DFT results

Calculations on the (111) face of cubic lithium sulfide (6.6 Å slab) with HSE03 yield an electron affinity of 1.15 eV. Experimentally, ZrO2 (phase not stated) has an electron affinity of 2.4 eV. Calculations on the (100) face of polar orthorhombic zirconium dioxide (10.5 Å slab) with DFT (PBEsol) yield an electron affinity of 3.80 eV. With DFT (PBEsol), we obtain for the (11-20) face of In5PAs4 (R3m, #160) (8.6 Å slab) an electron affinity of 4.06 eV. In the lab, BaS (cubic, Fm-3m) shows an electron affinity of 0.84 eV (800 K). Calculations on the (110) surface of rock-salt BaS (Fm-3m) (4.4 Å film) with DFT (PBE) yield an electron affinity of 1.39 eV. Calculations on the (010) surface of B4N3P (Cm) (6.8 Å film) with DFT (PBEsol) yield an electron affinity of 3.62 eV. Calculations on the (11-20) face of Hg2SSe (P3m1, #156) (8.7 Å slab) with DFT (PBE) yield an electron affinity of 4.72 eV. With WC, we obtain for the (010) face of ZnBi (Pbca, #61) (4.1 Å slab) an electron affinity of 3.31 eV. When the (100) surface of Ga2O3 (C2/m) is measured, the electron affinity is 4 eV (single crystal, (100) face, photoemission spectroscopy). With HSE06@PBE, we obtain for the (100) face of β-gallium(III) oxide (6.0 Å slab) an electron affinity of 4.44 eV. Experimentally, ZnS (zincblende, F-43m) has an electron affinity of 3.9 eV. With DFT (PBEsol), we obtain for the (10-10) surface of wurtzite ZnS (P63mc) (10.0 Å film) an electron affinity of 3.90 eV. Calculations on a sheet of Ge2Sb4SeTe7 (Cm) (1 layer) with HSE06 hybrid DFT (remark: doubtful) yield an electron affinity of 4.01 eV. Calculations on a (001)-oriented slab of HfO2 (hafnia) (approx. thickness 13 Å, Se instead of the outermost O) with DFT (PBE) yield an electron affinity of 4.03 eV. Calculations on the (100) face of monoclinic GaAlO3 (11.8 Å slab) with HSE06@PBE yield an electron affinity of 3.44 eV. Calculations on a sheet of MgAl2H8 (P-3m1) (1 layer) with HSEsol yield an electron affinity of 2.79 eV. With HSE06 hybrid DFT, we obtain for a (111) film of SrH2 (about 10 Å thick, with Br for the outermost H) an electron affinity of 4.32 eV. In experiments on BN (cubic, F-43m), the electron affinity is -0.3 eV. With revTPSS, we obtain for the (110) surface of BN (F-43m) (6.4 Å film) an electron affinity of 4.34 eV. Calculations on a neutral Cr_Si center in a sheet of CrSiTe3 (chromium silicon telluride) (30 atoms per supercell) with DFT-LDA (remark: doubtful) yield an electron affinity of 5.07 eV. With DFT-LDA, we obtain for the (11-20) face of ZrSiC2 (R3m, #160) (9.9 Å slab) an electron affinity of 3.17 eV. With DFT-LDA, we obtain for a 2D sheet of PtS2 (platinum disulfide) (P-3m1, #164) (3 layers thick) an electron affinity of 5.14 eV. With DFT-LDA, we obtain for a 2D sheet of HgTiO2Cl2 (remark: doubtful) an electron affinity of 6.01 eV. With DFT (PBEsol), we obtain for the (10-10) face of In3AlGa2P3As3 (P31m, #157) (18.5 Å slab) an electron affinity of 4.14 eV. Experimentally, the (110) surface of GaP (F-43m) has an electron affinity of 3.45 eV (single crystal, (110) face, cleaved surface, approximate preliminary value, photoemission). Calculations on the (110) face of GaP (gallium phosphide) (21.1 Å slab) with DFT (PBEsol) yield an electron affinity of 4.33 eV. With HSE06@PBE, we obtain for the (110) face of zinc-blende SiGe (F-43m, #216) (21.8 Å layer with hydrogen surface passivation) an electron affinity of 3.41 eV. With DFT (PBEsol), we obtain for the (100) face of ZrTiO4 (zirconium titanate) (I-4m2, #119) (3.9 Å slab) an electron affinity of 3.61 eV. Calculations on a 2D sheet of BiInI2Br4 (P1, #1) (1-layer slab) with rVV10 yield an electron affinity of 4.70 eV. With PBE0@PBE, we obtain for a 2D sheet of SnSSe (P3m1, #156) (2 layers thick) an electron affinity of 4.64 eV. With r2SCAN+D4, we obtain for a 2D sheet of Sb4S3Se3 (Pmc21, #26) (2 layers thick) (remark: doubtful) an electron affinity of 4.20 eV. With DFT (PBEsol), we obtain for the (100) face of Ga2AlPAs2 (I-4m2, #119) (5.9 Å slab) an electron affinity of 5.05 eV. With PBE+D3(BJ), we obtain for a (100)-oriented slab of Mg3H2Cl4 (film thickness ~7 Å, plane indexed on the ordered lattice, Br replacing the outermost Cl atoms) an electron affinity of 3.17 eV. With DFT-LDA, we obtain for the (001) surface of Sc2AlN3 (Immm) (9.2 Å film) an electron affinity of 2.83 eV. With PW91, we obtain for the (100) face of BiTaTe4 (Pmn21, #31) (3.9 Å slab) an electron affinity of 3.46 eV. With DFT-LDA, we obtain for the (11-20) face of InGa3Sb4 (R3m, #160) (11.2 Å slab) an electron affinity of 4.19 eV. Calculations on a 2D sheet of Sn2ZrPtTe2S2Se4 with r2SCAN meta-GGA (remark: doubtful) yield an electron affinity of 4.97 eV.